Crystal, Space group, Case, measured, Method, Remark, Result
TiRu2Al, "P4/mmm, No. 123", "(110) surface, 4.3 Å film", -, DFT (LDA), doubtful: it includes the strain energy of another functional's geometry, E_surf 2.7 J m⁻²
TiNb4Mo5, P4/mmm, "(101) surface, 12.5 Å film", -, PET-MAD-S 1.6 (machine-learned potential), -, E_surf 2.9 J m⁻²
PtAu4Ag4, "I4/mmm, No. 139", "(001) surface, 6.2 Å film", -, DFT-PBEsol, -, E_vac − EF 5.0 eV
Zr3CAs, "Cmcm, No. 63", -, -, r2SCAN+rVV10, -, atomic volume 17 Å³ per atom
Y2C3N6, "C2/m, No. 12", -, -, hybrid DFT (HSE06), -, computed widest gap in the density of states around EF 3.606 eV; computed occupied-unoccupied gap 3.606 eV
ScInN2, P4mm, "neutral In vacancy (site 1 of 3), 48-atom cell", -, r2SCAN+rVV10, "doubtful: the moment doesn't fit the electron count, so bands are partly filled on this k-mesh", total spin moment per cell 2.065 Bohr magnetons; largest on-site spin moment 0.215 Bohr magnetons
Fe2Al3Si, "Fd-3m, No. 227", "Ga substitutional on Al, 1 in 12", -, OFR2, -, D(E) averaged from about 0.4 eV below to about 0.4 eV above EF 0.570 states/eV per atom
niobium(IV) sulfide, "P-6m2, No. 187", "sheet, 4 layers", "bulk NbS2 (P63/mmc): band gap = 0 eV (a metal, no gap)", HSEsol, -, computed bandgap 0.0 eV